Calculated properties

compound & symmetry & theory & remark & result & expt. \\
\hline
(2 3 0)-oriented Ag2MgSiS4 surface & Pc & r2SCAN & perhaps lowered by a distortion & specific surface energy 0.4 J m-2 & - \\
UCo2Si2 & I4/mmm & r²SCAN, from the Fermi surface & - & mean plasma frequency 3.88 eV & - \\
Tl24Mg3SnCl32 & Pm-3m & HSEsol & - & enthalpy of formation -1.2 eV atom⁻¹ & - \\
(0 0 1)-oriented Sc6Te2Se surface & C2/m & r2SCAN & - & specific surface energy 0.9 J m-2 & - \\
CdVO3 & Pnma & r2SCAN & - & V/N 13 Å^3/atom & volume 13.39 Å³/atom (diffraction) \\
(0 1 0)-oriented PbTi2O6 surface & Pbcn & r²SCAN+rVV10 & - & specific surface energy 1.3 J m-2 & - \\
Ba8Ca8La8Bi7SbO48 & C2/m & r²SCANh & - & V/N 15 Å^3/atom & - \\
(10-14)-oriented Sr6Ga5N surface & R-3c & RPBE & on (10−14), N next to Sr, H to Ga and Sr & dissociative chemisorption energy of NH3 with fragments on neighbouring sites at the RPBE level -1.31 eV & - \\
Rh2PtSn4 & R-3m & r2SCAN & - & enthalpy of formation -0.5 eV atom⁻¹ & - \\
(1 0 0)-oriented ordered Mg0.5Zn0.5S surface & P-4m2 & HSE06, as a correction to r²SCAN+rVV10 & from the mean of two faces 0.7 eV apart & IP (HSE06, most stable facet) 6.98 eV; electron affinity χ calculated with HSE06 3.13 eV & - \\
La4Zr3O12 & R-3 & r2SCAN & - & theoretical density 6.46 g/cm^3; decomposition energy ΔEd (compound minus competing phases) 37 meV/atom; atomization energy per atom 7.27 eV atom⁻¹ & - \\
HfMnCo4 & F-43m & r2SCAN & - & largest atom-resolved magnetic moment 3.77 μB; magnetization 1.44 T; magnitude of the spin polarization at the Fermi level 62 %; E(lowest non-FM order) − E(FM) 96 meV per magnetic atom & - \\